Calculated properties

According to DFT (PBEsol), the point defect V(Si)^0 (site 8 of 10) in Ge2Si5 [P1, No. 1] (Ge-rich limit, 28-atom supercell) has a defect formation energy of 3.1 eV.

According to PET-MAD-S 1.6 (machine-learned potential), the point defect V(S)^0 (site 1 of 2) in ordered PtS0.4Se1.6 [P1, No. 1] (30-atom host supercell, chemical potentials taken from the elemental phases) (remark: doubtful: it includes the strain energy of another functional's geometry) has a defect formation energy of 2.2 eV.

At the DFT (PBE) level, Ni2FeMn (110) [Pmmm, No. 47] (film 6.3 angstroms in thickness) shows a net moment of 2.0 μB/atom.

According to PBEsol+D3, a neutral Se-on-Bi antisite (next to 1 S and 5 Se) in Ag4Bi4Se7S [R3m] (32-atom cell) has a theoretical gap between filled and empty levels of 0.000 eV.

According to PBEsol+U, the point defect Mn(Ru) in RuGeS [Pmn21, No. 31] (doped with 25% manganese) has a net spin moment of the cell of 3 μB and a largest spin moment on one atom of 3.592 μB.

According to PBE+D3(BJ), HfVSe4 [P2/m] has a volume of 21 Å³/atom.

At the DFT (PBEsol) level, the point defect Ge(Sb) in ordered InSb0.25P0.75 [P-43m, No. 215] (sublattice concentration 1/4) shows a theoretical gap between filled and empty levels of 0.000 eV.

At the DFT (PBE) level, tetragonal Fe2BaAs2 (100) (film 5.9 angstroms in thickness) (remark: doubtful) shows a work function of 3.3 eV. Measurements on Fe2BaAs2 (122-type iron arsenide, I4/mmm) find a work function of 1.8 eV ((001) face, photoemission spectroscopy).

At the DFT (PBEsol) level, Al3AgNa2O6 [C2/m, No. 12] shows a theoretical widest gap near the Fermi level of 2.187 eV and a theoretical gap between filled and empty levels of 2.187 eV.

At the PET-OMat-S (machine-learned potential) level, the point defect Br(Te) (next to 1 Cd and 3 Hg) in HgCd2STe2 [P3m1, No. 156] (sublattice concentration 1/8) shows a substitution energy of -0.4 eV.

At the r²SCAN+D3(BJ) level, a 2D form of ordered In0.5Ga0.5Se [P63mc, No. 186] (1-layer) (remark: doubtful: it includes the strain energy of another functional's geometry) shows an energy of formation of -0.6 eV/atom.

According to MACE-MPA-0 (machine-learned potential), the (001) surface of Hf2TaC3 [I4/mmm] (20.6 Å film) has a surface energy of 2.1 J/m2.